Within PET-OMat-S (machine-learned potential), HfTiGa2Sb2 (Imma) is found to have a shear modulus (Hill average) of 35.06 GPa, a Young's modulus (Hill average) of 92.10 GPa, a highest zone-centre vibration of the computed cell of 221.4 cm⁻¹, an energy of mixing from TiGaSb and HfGaSb in the P4/nmm structure of 15.42 meV/atom, a Poisson's ratio (Hill average) of 0.313 and a longitudinal speed of sound in a polycrystal of 3.974 km/s.
Within WC, Ir2CuZn4 (Cmmm) (in the unit cell of Ir2AuZn4) is found to have a density of states within about 0.2 eV of the Fermi level of 0.274 states/eV per atom.
Zr4N3 (I4/mmm) was studied in DFT-r2SCAN, where its volume equals 13.9 Å³ per atom.
Within rVV10, WRe3S6Te2 (P3m1) is found to have a formation energy of -0.27 eV per atom.
Sr2ZnO2Br2 (C2/m) was studied in r²SCAN+D3(BJ)-ATM, where its calculated band gap equals 4.26 eV.
Within DFT-PBEsol, Nb2GaC (R3m) is found to have a density of states within about 0.2 eV of the Fermi level of 0.387 states/eV per atom, a mean Fermi velocity of 4.826 10⁵ m/s, a Drude plasma energy (mean over directions) of 4.603 eV, a Drude plasma energy (in the basal plane) of 5.385 eV, a Drude plasma energy (along c) of 2.358 eV and a resistivity times mean free path, ρλ (mean over directions) of 13.21 10⁻¹⁶ Ω m².
davemaoite (CaSiO3) (Pm-3m) ((110) plane strained biaxially by +4.5%) was studied in r²SCAN+D3(BJ), where its energy relative to the unstrained cell equals 59.86 meV/atom and its mean in-plane stress, positive in tension equals 21.79 GPa.
Within PET-OMat-S (machine-learned potential), GeSi3C4 (P-4m2) (under uniaxial strain of -1.5% in the [001] direction) is found to have a volume of 10.8 Å³ per atom.
Within DFT-PBEsol, Hg4S2SeTe (Amm2) (in the unit cell of Cd4S2SeTe) (remark: without LO-TO splitting) is found to have a highest zone-center phonon of 259 cm⁻¹.
Within DFT-PBEsol, Cd2Sn2P3Sb (C2) is found to have a formation energy of -0.05 eV per atom.
Within DFT-PBEsol, Y4N2O3 (C2/m) is found to have a static dielectric constant of 20.0.
CsRbK2Br4 (P2/m) was studied in PET-OMat-S+D3(BJ) (machine-learned potential), where its formation energy equals -2.00 eV per atom.
TiAgAu (I4mm) (on the lattice of TiPtAu) was studied in DFT-PBEsol, where its magnetic moment equals 0.12 μB per atom.
TiCo4Pt (F-43m) was studied in PBEsol+DMFT, where its largest lasting moment of a d shell in the paramagnet equals 0.708 μB, its largest instantaneous moment of a d shell equals 1.610 μB and its mass enhancement of the quasiparticles equals 2.031.
Mg2Si (P4/nmm) was studied in DFT-HSE06 (remark: doubtful: it includes the strain energy of another functional's geometry), where its formation energy equals -0.07 eV per atom. In experiments on Mg2Si (Fm-3m), the formation enthalpy is -67 kJ/mol, or -0.23 eV/atom.
Ta2NbN3 (P63/mmc) was studied in DFT-PBEsol (remark: without LO-TO splitting), where its highest zone-center phonon equals 563 cm⁻¹.
Within DFT (LDA), 1T-TiSe2 (P-3m1) (+2.4% uniaxial strain along [1-100], other dimensions held) is found to have a density of states within about 0.2 eV of the Fermi level of 0.344 states/eV per atom, a mean Fermi velocity of 4.118 10⁵ m/s, an energy relative to the unstrained cell of 3.914 meV/atom and a uniaxial stress, positive in tension of 2.850 GPa.
Within DFT-HSE06, Co2ZnSn (Fm-3m) (+2.4% biaxial strain in the (110) plane, other dimensions held) is found to have a magnetic moment of 0.88 μB per atom.
pyrite-type SiN2 ((001) plane strained biaxially by +1.2%) was studied in GFN1-xTB (tight binding), where its volume equals 7.9 Å³ per atom.
Mo3WSe12 (R-3) was studied in PET-OMAD-S (machine-learned potential), where its bulk modulus equals 75 GPa.
Hf3TiIn (Imm2) was studied in DFT (LDA) (remark: doubtful: it includes the strain energy of another functional's geometry), where its formation energy equals -0.07 eV per atom.
Within mBEEF, HfZrInN (P-3m1) is found to have a density of states within about 0.2 eV of the Fermi level of 0.363 states/eV per atom.
Within PET-OMat-S (machine-learned potential), Sc2N (R-3m) is found to have a bulk modulus of 93 GPa.
Ti4AuIn3 (P4/mmm) was studied in DFT-HSE06, where its calculated band gap equals 0.00 eV.